At the PBEsol level, Nb4CP3 [Pmmm, #47] (external pressure of 10 GPa) shows a V/N of 14.1 A^3/atom.
Experimentally, unstrained Ru (P63/mmc) has a volume of 13.57 Å³/atom (diffraction). According to PET-OMat-S (machine-learned potential), ruthenium (Ru) (-1% biaxial strain parallel to (0001)) has a V/N of 13.6 A^3/atom.
At the PBE+U+D3(BJ)-ATM level, AlCu2ScO4 [P-3m1, #164] shows a lowest zone-center optical phonon frequency (negative if imaginary) of 51.24 cm⁻¹.
According to GW (G0W0@PBEsol), InSc2N3 [I4/mmm, #139] has a calculated energy band gap of 1.63 eV.
At the PBE level, Al2LaRbGe2 [Pmm2, #25] shows a mean density of states in a window of roughly ±0.2 eV centred on EF of 0.482 states/eV per atom.
According to PBE, NiPt3GeSi3 [Pm, #6] (external pressure of 5 GPa) has a calculated energy band gap of 0.00 eV.
According to GFN1-xTB (tight binding), SiGe [Cc] has a V/N of 23.1 A^3/atom.
At the PBE level, PdLiO6Cl [P312, #149] (remark: doubtful) shows a direction-averaged hole mass mh (harmonic mean) of 4.275 mₑ.
At the PBE0@PBE level, zinc silicon nitride (ZnSiN2) [R3m, #160] (+2.4% biaxial strain parallel to (0001), zero out-of-plane strain) shows a calculated min. direct gap of 2.606 eV.
In the lab, unstrained TaMoN (P4/nmm) shows a volume of 12.34 Å³/atom (diffraction). According to PBE, TaMoN [P4/nmm] (-2.25% biaxial strain in the (110) plane) has a V/N of 12.0 A^3/atom.
At the PBE+U level, Pt4GdGe12 [Im-3, #204] shows a V/N of 19.5 A^3/atom.
According to LDA, TiKPCl [R3m, #160] has a Fermi velocity averaged over the Fermi surface of 1.000 10⁵ m/s and a maximum local spin moment of 0.631 Bohr magnetons.
At the PBEsol level, Hf3Zr2N5 [R-3m] (on the lattice of Hf3Ti2N5) shows a calculated energy band gap of 0.00 eV.
According to PET-OMAD-S+D3(BJ) (machine-learned potential), ZnCdSe2 [R3m, #160] (-1% biaxial strain parallel to (0001)) has a lowest zone-center optical phonon frequency (negative if imaginary) of 37.83 cm⁻¹.
According to optB88-vdW, CuC5N3H4S [P21, #4] has an electron band mass of 6.12 mₑ.
At the SevenNet-l3i5 (machine-learned potential) level, Zn2GaAl3O8 [Cm] shows a V/N of 10.4 A^3/atom.